First-principles data

crystal; space group; system; theory; remark; result; measured
NiOsO4; Cmmm; temperature: 300; Boltzmann equation in r²SCAN; without scattering by electrons or spins; "κ_l,avg (300 K, phonon BTE, r2SCAN) 24.70 W m⁻¹ K⁻¹; worst-direction phonon thermal conductivity k_ph at 300 K (Boltzmann transport, r2SCAN) 16.27 W m⁻¹ K⁻¹; max/min LTC anisotropy at 300 K (DFT-r2SCAN + BTE) 2.29"; -
RhNi3Li2O8; C2/m, #12; -; r²SCAN+U; -; "elastic shear modulus 65.3 GPa; Young's modulus 168 GPa"; -
Hf6ON; R-3; -; derived from r²SCAN and from the RPA on formation and cohesion (on r²SCAN's orbitals); -; absolute difference between the RPA and DFT formation energies 0.075 eV atom⁻¹; -
YbMnO3; Pnma; -; HSE06; -; "computed E_g^dir 2.29 eV; volumetric mass density 8.26 g/cm^3; ΔE vs. competing phases 51 meV atom⁻¹"; YbMnO3 (P63cm): optical gap = 1.35 eV (powder, absorption edge)
Th2YSi2(310) slab; P4/mbm, #127; -; r2SCAN; -; electron work function 3.3 eV; -
Al8Fe4Ca; I4/mmm, #139; double counting: fixed, kelvin: 600; r²SCAN+DMFT at 600 K with a fixed double counting, paramagnetic; -; DMFT bandgap E_g in the PM phase 0.0 eV; -
Cu6PtPd3; P2_1/m, #11; -; r2SCAN; -; "elastic shear modulus 45 GPa; Young's modulus 123 GPa"; -
Co3Fe2Mn; P4/mmm, #123; -; r²SCAN with spin-orbit coupling in second variation; -; r2SCAN orbital moment on the atom with the largest magnetic moment 0.007 μ_B; -
PuCu4Al; Cmmm; -; r2SCAN; -; heat of formation -0.2 eV atom⁻¹; -
orthorhombic lanthanum indium oxide(120) slab; Pnma, #62; -; r2SCAN; -; surface energy per unit area 1.3 J/m²; -
chalcopyrite magnesium silicon diphosphide; -; -; DD-RSH-CAM; -; computed bandgap 2.2 eV; band gap = 2.03 eV (chalcopyrite)
Ni2LaCa3; C2/m, #12; -; r²SCAN+DMFT at 600 K with a fixed double counting, paramagnetic; -; "DMFT bandgap E_g in the PM phase 0.0 eV; DFT+DMFT mass enhancement factor 1.06; γ per formula unit (DMFT) 11.8 mJ/(mol K²); maximum instantaneous local moment along a single axis (DMFT) 0.93 μ_B; max. long-lived local moment m_z (DMFT, PM phase) 0.04 μ_B"; -
rock-salt ScP; Fm-3m; -; r2SCAN; -; "elastic shear modulus 70 GPa; Young's modulus 171 GPa"; -
Al2CuMn; I4/mmm, #139; double counting: fixed, bands: pbesol, kelvin: 600; PBEsol+DMFT at 600 K with a fixed double counting, paramagnetic; -; "DMFT bandgap E_g in the PM phase 0.0 eV; max. long-lived local moment m_z (DMFT, PM phase) 2.14 μ_B; maximum instantaneous local moment along a single axis (DMFT) 2.66 μ_B"; -
Li(NH3)BH4; P212121; -; HSE06; -; computed bandgap 7.3 eV; -
NbCu3O4; I-42m, #121; -; r2SCAN; -; average volume per atom 12 A^3/atom; -
In3VO6; Ia-3; -; HSE06; -; heat of formation -1.9 eV atom⁻¹; -
GaTi6Sb; Pm-3, #200; species: O2; r2SCAN; -; "exothermicity of the O2 uptake reaction 12.40 eV per molecule; first-step O2 uptake by mass 1.3 %"; -
RbBS2; R-3c, #167; -; r2SCAN; -; magnetic moment 0.0 μB per atom; -
rock-salt lead monoselenide; -; -; the RPA on formation and cohesion (on r²SCAN's orbitals); -; "RPA cohesive energy 3.32 eV atom⁻¹; ACFDT-RPA formation energy -0.63 eV atom⁻¹"; cohesive energy = 523 kJ/mol (heats of formation), formation enthalpy = -103.2 kJ/mol (clausthalite, 298 K)
C2N2SeS2; Pnma, #62; -; r²SCAN+rVV10; -; "volumetric mass density 2.44 g/cm^3; ΔE vs. competing phases 436 meV atom⁻¹; cohesion energy 4.40 eV atom⁻¹"; -
Ti8C3N2; C2/m, #12; -; r2SCAN; -; heat of formation -1.2 eV atom⁻¹; -
strontium silicofluoride; R-3m, #166; -; r²SCAN+rVV10; -; bulk elastic modulus 78 GPa; -
magnesium telluride; Fm-3m, #225; -; r²SCAN+rVV10; -; "elastic shear modulus 35 GPa; Young's modulus 86 GPa"; -
AgGe; I4/mmm, #139; -; derived from r²SCAN and from the RPA on formation and cohesion (on r²SCAN's orbitals); -; formation energy difference (RPA − DFT) 0.109 eV atom⁻¹; -
Mg4VO5; C2/m; start: HSE06; spin-polarised G0W0 from HSE06 (with r²SCAN+U's spin-orbit coupling added); -; "HSE06+G0W0 band gap with spin-orbit coupling 4.29 eV; exchange splitting of the conduction band minimum from G0W0 on top of HSE06 including spin-orbit coupling 0.00 eV; separation between the CBM and the lowest empty d state in spin-orbit-corrected one-shot GW starting from HSE06 1.68 eV"; -
CuNaS2; Pnnm, #58; -; r²SCAN+rVV10; -; "volumetric mass density 3.27 g/cm^3; ΔE vs. competing phases 39 meV atom⁻¹; cohesion energy 3.48 eV atom⁻¹"; -
ordered ZnSnAs1.5P0.5; C2, #5; -; HSE06; -; computed bandgap 1.0 eV; -
Th6Mn23-type Zr6Fe23; Fm-3m; -; r2SCAN; -; "max. atomic moment 2.81 μ_B; magnetisation μ_0M 1.45 T; absolute DOS spin polarization at E_F 33 %; energy of the lowest non-ferromagnetic order relative to the ferromagnetic state 63 meV per magnetic atom"; -
arsenopyrite (iron arsenide sulfide); -; (100) surface, NM calculation; r2SCAN; -; surface energy per unit area 1.2 J/m²; -
MnPSe3; R-3; -; r²SCAN+rVV10; -; "volumetric mass density 4.58 g/cm^3; ΔE vs. competing phases -61 meV atom⁻¹; cohesion energy 3.53 eV atom⁻¹"; -
Sn4Ni3Sc4; R3, #146; -; r2SCAN; -; heat of formation -0.3 eV atom⁻¹; -